Computed values

[EAM (force field)] orthorhombic Al1 Pt4 Ti1 (Cmmm, orthorhombic), +2% equibiaxial strain in (001) (remark: doubtful: it relaxed to a cell whose proportions differ from the given one's by over 8%): volume = 16 Å³ per atom
[r²SCAN] orthorhombic Ba2 Br5 (Ibam, orthorhombic): density = 4.823 g/cm³, mean distance to the nearest neighbour = 3.224 Å, lattice constant a = 8.666 Å, lattice constant b = 17.03 Å, lattice constant c = 6.290 Å, mean distance from the Br site to its first shell of neighbours = 3.611 Å
[BLYP+D3(BJ)-ATM] BeZn3Te4 (P-43m), +3% biaxial strain in the (001) plane: energy relative to the unstrained cell = 9.792 meV/atom, mean in-plane stress, positive in tension = 1.907 GPa
[PBEsol] monoclinic P1 Rb1 S2 (Cc, monoclinic): static dielectric constant = 8
[HSE03] monoclinic Ca1 N4 Sr1 (C2, monoclinic): density of states within about 0.4 eV of the Fermi level = 0.382 states/eV per atom
[r2SCAN+D3(BJ)] TeO2 (Pmc21) (remark: without LO-TO splitting): highest zone-center phonon = 798 cm⁻¹; vs experiment: TeO2 (P41212): highest zone-centre phonon = 786 cm⁻¹ (at 85 K, by Raman scattering, on a single crystal)
[PBEsol] cubic Cd4 Ge1 O8 Si1 (F-43m, cubic), same cell size and shape as Zn4SiGeO8: static dielectric constant = 9
[HSE06] CsCl-type MnPd, [110]–[001] shear strain: +5.4% (remark: not the ground state): lowest optical phonon at the zone centre (negative if imaginary) = 175.3 cm⁻¹